## TiSiN₂O in Cc, +2.4% biaxial strain parallel to (010)
r²SCAN results
longest Ti–X distance (X = first-shell neighbor): 1.953 angstrom
perpendicular strain ε⊥ along the (010) normal: -2.694 %

## Hf5ZrN6 in P-6m2, -3.6% biaxial strain in the (11-20) plane
MACE-MPA-0 (machine-learned potential) results
strain-induced change in total energy: 57.85 meV/atom
average in-plane normal stress (+ tensile, − compressive): -23.23 GPa

## GaSe (gallium selenide) in P6̄m2
HSE06@PBE results
calculated electronic band gap: 1.53 eV
expt.: band gap = 2.0 eV (300 K)

## TaTiRu₃Co₃ in P4mm
SCAN results
remark: doubtful: it includes the strain energy of another functional's geometry
formation energy: -0.14 eV atom⁻¹